Computed values

alpha-lead monoxide (space group No. 129), (110) in-plane biaxial strain of +3%, no out-of-plane cell relaxation by r2SCAN+rVV10 => mean distance to the nearest neighbour 2.333 Å, shortest distance from O to its first shell of neighbours 2.333 Å, longest distance from O to its first shell of neighbours 2.333 Å
YBiOS2 (space group No. 46) by r2SCAN => volume 20.7 Å³/atom
SnPb3STe2Se (space group Pm) by LDA (remark: doubtful: the gap is so narrow that the bands may be inverted) => mean electron mass 0.40 m_e
Y3InO (space group No. 221) by HISS => lowest optical phonon at the zone centre (negative if imaginary) 115.9 cm⁻¹
AGS (space group No. 160) by LDA (remark: without LO-TO splitting) => top optical phonon 383 cm-1; vs measured: AgGaS2 (I-42d): highest zone-centre phonon 368 cm⁻¹ (a transverse E mode)
Cd5STe4 (space group No. 160) by HSE06 => theoretical band gap 1.11 eV
NaRb2TeF (space group No. 123) by PBEsol => elastic constant C13 15.67 GPa, elastic constant C33 33.45 GPa, elastic constant C44 18.48 GPa, Poisson's ratio (Hill average) 0.269, longitudinal speed of sound in a polycrystal 3.176 km/s, transverse speed of sound in a polycrystal 1.785 km/s
ScNb3Zr2 (space group No. 189) by sX-LDA => density of states within about 0.2 eV of the Fermi level 1.015 states/eV per atom